DFT results

Compound	Space group	System	Theory	Theoretical Eg [eV]	experiment
tantala (Ta2O5)	C2/m, no. 12	+2.4% uniaxial deformation along [100]	HSE	4.62	Ta2O5 (phase not stated): band gap = 4.0 eV (n-type)
Ba5 S1 Se4	Immm, no. 71	-	GGA-PBEsol	1.84	-
Hf4Zn2Sn5	P2/m	-	HSE	0.00	-
titanium diselenide (TiSe2)	P63mc, no. 186	-	OFR2	0.00	TiSe2 (1T, normal (undistorted) phase, P-3m1): band gap = 0.08 eV (single crystal, ARPES)
Cl4 Sb4 Se3 Te1	P3m1, no. 156	-	HSE06+D3	1.65	-
β-CoGa	-	-	r²SCAN	0.00	-
Sr2Ni6Sn	C2/m	-	HSE03	0.00	-
Ta2W3Al2	R-3m	-	r²SCAN	0.00	-